Simulation summary

Within DFT-r2SCAN, Co<sub>2</sub>Pt<sub>3</sub> in I4/mmm, #139 is found to have a mean atomic volume of 13.8 Å^3/atom.

LiLaNdSbO<sub>6</sub> in P-1, #2 was studied in DFT-r2SCAN (remark: 4f moments left out), where its net spin moment equals 0.00 μB/atom.

Within DFT-r2SCAN, Sr<sub>3</sub>MgZn<sub>3</sub> in Cmcm, #63 is found to have a net spin moment of 0.05 μB/atom.

Within DFT-r2SCAN, La<sub>3</sub>HfPd<sub>12</sub> in Im-3m, #229 is found to have a net spin moment of 0.00 μB/atom.

Within DFT-r2SCAN, B2 MgTl is found to have a B<sub>0</sub> of 41 GPa.

FeCoB in Fmmm was studied in DFT-r2SCAN, where its site magnetic moment (max.) equals 2.40 μ_B, its magnitude of the spin polarization at the Fermi level equals 59 % and its ferromagnetic stabilization energy relative to the lowest competing magnetic order equals 102 meV per magnetic atom.

Cu2HgGeSeS3 in Cm was studied in r2SCAN+rVV10, where its calculated density equals 5.86 g/cm3, its energy relative to the most stable decomposition products equals 26 meV per atom and its crystal binding energy relative to isolated atoms equals 3.48 eV atom⁻¹.

Within Boltzmann equation in r2SCAN+rVV10, with Se's mass set to 32.1, SiSe2 in P-3m1 (temperature: 300, mass of: Se, mass: 32.1) is found to have a coherence fraction κ<sub>C</sub>/(κ<sub>P</sub> + κ<sub>C</sub>) at room temperature from r2SCAN BTE calculations with one element's mass modified of 0.93 %, a 4-phonon to total scattering rate ratio τ<sub>4ph</sub>⁻¹/τ<sub>tot</sub>⁻¹ for heat-carrying modes with one element's mass rescaled (phonon BTE, r2SCAN, 300 K) of 3.8 %, a phonon mean free path at 50% cumulative lattice thermal conductivity at room temperature (BTE, r2SCAN, one element's mass changed) of 28.6 nm, a r2SCAN phonon thermal conductivity in the a direction at room temperature from Boltzmann transport theory with one element's mass artificially altered of 24.45 W/(m·K), a phonon thermal conductivity along the b axis at room temperature from r²SCAN Boltzmann transport calculations with the mass of one atomic species modified of 24.45 W/(m·K) and a phonon thermal conductivity in the c direction at room temperature from the BTE with r2SCAN force constants and one element assigned a different mass of 3.09 W/(m·K).

Within DFT-HSE06, ScTe<sub>5</sub> in Cmcm, #63 is found to have a calculated density of 5.31 g/cm3 and an energy relative to the most stable decomposition products of 54 meV per atom.

Within PBEsol, with HSE06's band energies, BaBi<sub>2</sub>O<sub>6</sub> in P-31m, #162 is found to have an electron mobility weighted by the density-of-states effective mass to the power 3/2 of 16 cm²/Vs and an electron mobility along the c axis of a tetragonal, trigonal or hexagonal crystal of 34 cm²/Vs.

Within rev-vdW-DF2, rucklidgeite (PbBi<sub>2</sub>Te<sub>4</sub>) is found to have a calculated density of 7.78 g/cm3 and an energy relative to the most stable decomposition products of -3 meV per atom. Experiment gives PbBi2Te4 (R-3m) a density of 7.92 g/cm³ (trigonal).

Within HSE06, with r2SCAN's spin-orbit correction, Cs<sub>2</sub>Se in Pnma, #62 (wavelength: 230, thickness: 2000, diameter: 80, bias: 5, gap: HSE06, bands: semilocal) is found to have a calculated bandgap of the photodiode absorber of 3.00 eV.

Within r2SCAN+U, ZrV3O9 in Cc is found to have a ΔH<sub>f</sub> of -2.67 eV atom⁻¹.

Within DFT-r2SCAN, SrSn<sub>2</sub>O<sub>5</sub> in Pbam, #55 is found to have an electronic contribution to the dielectric constant from r2SCAN of 3.72.

Within DFT-r2SCAN, SrCa<sub>4</sub>O<sub>5</sub> in C2/m, #12 is found to have a phononic thermal conductivity κ<sub>ph</sub> parallel to the crystallographic a axis at room temperature from the BTE at the r2SCAN level of 7.68 W/(m·K), a κ<sub>L</sub> along b at room temperature (r2SCAN, phonon BTE) of 9.58 W/(m·K), a phonon thermal conductivity along the c axis at room temperature from r2SCAN Boltzmann transport calculations of 6.81 W/(m·K), a Λ<sub>50</sub> at room temperature (phonon BTE, r2SCAN) of 32.2 nm, an isotopically pure average lattice thermal conductivity at room temperature (r2SCAN, BTE) of 7.76 W/(m·K) and a proportion of heat-carrying phonon scattering due to four-phonon interactions in an r2SCAN BTE calculation at room temperature of 7.4 %.

Within DFT-HSE06, Sr2La2O5 in Cmcm is found to have a calculated E<sub>g</sub> of 4.48 eV.

The (001) facet of Sc<sub>3</sub>Te<sub>2</sub>Se<sub>2</sub> in C2/m, #12 was studied in DFT-r2SCAN, where its surface formation energy equals 0.34 J/m^2.

Ga2AlAs3 in I-4m2 was studied in DFT-HSE06, where its phonon thermal conductivity in the direction of highest conductivity at room temperature from HSE06 Boltzmann transport calculations equals 40.25 W/(m·K).

InGa<sub>3</sub>O<sub>6</sub> in Cm, #8 was studied in DFT-HSE06, where its calculated minimum direct band gap equals 3.76 eV, its calculated density equals 6.11 g/cm3 and its energy relative to the most stable decomposition products equals 23 meV per atom. Experiment gives In0.5Ga1.5O3 (alloy, monoclinic beta-Ga2O3 type (dominant), C2/m) a band gap of 4.55 eV (film).

Within DFT-r2SCAN, LaPd<sub>3</sub>Se<sub>4</sub> in Pm-3n, #223 is found to have a net spin moment of 0.00 μB/atom.

DyTiSbO6 in Pna21 was studied in DFT-r2SCAN, where its mean atomic volume equals 11.7 Å^3/atom.

Within r2SCAN+rVV10, gamma-Cu<sub>3</sub>SbS<sub>3</sub> is found to have a net spin moment of 0.00 μB/atom.

Ga<sub>4</sub>BiSb<sub>3</sub> in P-43m, #215 was studied in r2SCAN+rVV10, where its −Re(ε)/Im(ε) at a wavelength of 250 nm equals 0.43.

Within phonons alone in PBEsol, with the spins held in order, at 300 K, tetragonal Fe<sub>2</sub>B is found to have an electron mean free path due to electron-phonon scattering at room temperature of 6.5 nm and a resistivity due to electron-phonon scattering at room temperature of 16.54 uOhm cm. When Fe2B (I4/mcm) is measured, the resistivity is 38 μΩ cm (293 K).